Simulation summary

Within DFT (LDA), a 2D slab of monoclinic SnTiSe4 (space group C2/m, no. 12) (1 layer thick) is found to have an energy of cleavage of 0.22 J/m^2.

Within rVV10, a 2D slab of hexagonal BP (boron phosphide) (space group P63/mmc, no. 194) (2-layer stack) is found to have a calculated energy band gap of 0.52 eV. As measured, bulk BP (F-43m) has a band gap of 2.0 eV (300 K).

A neutral phosphorus antisite on the beryllium site in rhombohedral BeK4PAs (space group R3m, no. 160) (supercell size: 28 atoms) was studied in DFT-PBE (remark: doubtful), where its net spin magnetisation per cell equals 1 μB.

Within DFT-PBEsol, pyrochlore lanthanum hafnate (space group Fd-3m, no. 227) is found to have a unit cell dimension a of 10.69 Å, a density of 8.130 g/cm³, a mean nearest-neighbor separation of 2.142 Å and an average distance from Hf to its 6 nearest neighbors of 2.077 Å. When it is measured, a = 10.764 Å (pyrochlore, powder, calcined at 1300 °C, synchrotron XRD) and the density is 7.84 g/cm³ (pyrochlore).

Substitutional zinc on the lithium site in orthorhombic beta-lithium aluminate (1/8 substitution) was studied in PBE+D2, where its calculated largest energy gap near the Fermi level equals 4.199 eV and its calculated electronic gap between occupied and empty levels equals 0.000 eV.

a monoclinic ordered Mg0.8Zn0.2O(100) slab (space group C2/m, no. 12) (17.2 Å thick film) was studied in DFT-r2SCAN, where its IP equals 4.44 eV.

Within DFT-PBE, a trigonal Ge4Si3C(11-20) slab (space group P3m1, no. 156) (7.6 Å thick film) is found to have a conduction band minimum below the vacuum level of 4.45 eV.

A sheet of epsilon-InSe (space group P-6m2) (2 layers) was studied in optB88-vdW, where its IP equals 5.94 eV.

The (110) surface of zinc-blende SiGe (space group F-43m) (15.7 Å film, hydrogen-capped) was studied in DFT-PBE, where its conduction band minimum below the vacuum level equals 3.57 eV.

Within DFT-PBEsol, V substituting for Ti in rutile TiO2 (space group P42/mnm) (1 in 8) is found to have a maximum atom-resolved spin moment of 0.829 μB.

a monoclinic Ir6Ru(100) slab (space group C2/m, no. 12) (4.2 Å thick film) was studied in DFT-PBE, where its mean density of states in a window of roughly ±0.2 eV centred on E_F equals 1.665 states/eV per atom.

Within DFT-r2SCAN, monoclinic PbSnBa4O8 (space group P2/m, no. 10) is found to have an electron effective mass of 0.54 m0.

Within DFT-PBEsol, orthorhombic CdMgCa2N2I2 (space group Cmm2, no. 35) is found to have a density of 4.067 g/cm³, a mean nearest-neighbor separation of 2.344 Å, a unit cell dimension a of 7.624 Å, a cell parameter along the b axis of 7.979 Å, a lattice parameter c of 6.695 Å and an average distance from Mg to its 2 nearest neighbors of 2.044 Å.

orthorhombic ordered NiGe0.5Si0.5 (space group Pmn21, no. 31) was studied in DFT-PBE, where its ΔH_f equals -0.40 eV/atom.

Substitutional cadmium on the boron site in calcite-type gallium borate (1/8 substitution) was studied in DFT-PBE, where its unit cell dimension a equals 4.715 Å, its lattice parameter c equals 14.57 Å, its mean dopant-site bond length (CN = 3) equals 2.048 Å and its lattice volume change on a per-atom basis equals 4.905 %.

Within SCC-DFTB (tight binding), a face-centered cubic silver(001) slab (4.1 Å thick film) is found to have a mean density of states in a window of roughly ±0.2 eV centred on E_F of 0.414 states/eV per atom.

Within DFT-PBE, the (10-10) surface of MgGeN2 (space group R-3m) (4.3 Å film) is found to have a calculated energy band gap of 0.00 eV. Experiment gives MgGeN2 (Pna21) a band gap of 4.28 eV (film, optical transmittance).

C substituting for N (next to 3 Si) in Sn3Si3N8 (space group P-6) (1 in 16) was studied in DFT-PBEsol, where its net spin magnetisation per cell equals 0.999 μB and its maximum atom-resolved spin moment equals 0.364 μB.

Within DFT (LDA), a trigonal ordered Ga0.5Al0.5N(11-20) slab (space group P3m1, no. 156) (4.7 Å thick film) is found to have a calculated energy band gap of 1.59 eV.

The (010) surface of VNbO4 (space group P21/c) (4.7 Å film) was studied in SevenNet-0 (machine-learned potential), where its γ_surf equals 0.76 J/m^2.

Within MACE-MPA-0 (machine-learned potential), alpha-tin monoxide (space group P4/nmm, no. 129) (remark: doubtful: it includes the strain energy of another functional's geometry) is found to have a ΔH_f of -1.39 eV/atom. Experimentally, it has a formation enthalpy of -285.8 kJ/mol, or -1.481 eV/atom (298 K).

Within DFT-PBEsol, trigonal SnSi2Ge3 (space group P3m1, no. 156) is found to have a unit cell dimension a of 4.048 Å, a lattice parameter c of 9.958 Å, a density of 4.615 g/cm³, a mean nearest-neighbor separation of 2.431 Å and a minimum pair distance r_min (H atoms omitted) of 2.382 Å.

Mn2NiAg (space group P4/mmm) was studied in DFT-PBE, where its atomic volume equals 14.5 Å³/atom.

monoclinic AlGa2As3 (space group Cm, no. 8) was studied in DFT-PBEsol, where its atomic volume equals 22.8 Å³/atom.